DFT results

gamma-MoC in #187
functional: r²SCAN
density: 8.671 g/cm³
mean distance to the nearest neighbour: 2.193 Å
lattice constant a: 2.911 Å
lattice constant c: 2.818 Å
mean distance from the Mo site to its 6 nearest neighbours: 2.193 Å
experimental value: density 8.7 g/cm³ (γ, hexagonal), a = 2.9, c = 2.81 Å (simple hexagonal)

intermetallic NbPt$_{8}$ in #139
functional: GFN1-xTB (tight binding)
volume: 17 Å³ per atom

C$_{4}$H$_{6}$S$_{4}$ in #14
functional: HSE06+D3(BJ)
volume: 13 Å³ per atom
experimental value: volume 13.47 Å³/atom (293 K, diffraction)

intermetallic WRh$_{2}$Al in #123, biaxial ε$_{∥}$ = +1%, (100) plane
functional: LDA
volume: 14 Å³ per atom

intermetallic Rh$_{7}$Al in #225
functional: GFN1-xTB (tight binding)
bulk modulus: 185 GPa

Ag$_{2}$ZnSiSe$_{2}$Te$_{2}$ in #5, at the lattice parameters of Ag$_{2}$CdSiSe$_{2}$Te$_{2}$
functional: HSE
computed smallest direct gap: 1.023 eV

silver zinc gallium sulfide (AgZn$_{2}$GaS$_{4}$) in #40
functional: mBJ
hole mass (harmonic mean over directions): 0.852 m_e

yttrium oxide (Y$_{2}$O) in #164, at the lattice parameters of Sc$_{2}$O
functional: r²SCAN
density of states within about 0.2 eV of the Fermi level: 0.789 states/eV per atom
mean Fermi velocity: 2.577 10⁵ m/s
shear modulus (Hill average): 32.37 GPa
Young's modulus (Hill average): 91.76 GPa
elastic constant C11: 304.8 GPa
elastic constant C12: 107.9 GPa

CoPd2Cu3Sn6 in P3m1
functional: MACE-MPA-0 (machine-learned potential)
formation energy: -0.2 eV per atom

Pb$_{2}$Zn$_{3}$S$_{4}$Se in #160
functional: r²SCAN
volume: 25 Å³ per atom

cesium yttrium sulfide (CsYS$_{2}$) in #166
functional: r²SCAN
formation energy: -2.2 eV per atom

Ni3Rh3Al2 in Pmmm
functional: MACE-MPA-0 (machine-learned potential)
shear modulus (Hill average): 58.54 GPa
Young's modulus (Hill average): 159.7 GPa
Poisson's ratio (Hill average): 0.364
longitudinal speed of sound in a polycrystal: 5.566 km/s
transverse speed of sound in a polycrystal: 2.576 km/s
elastic Debye temperature: 370.5 K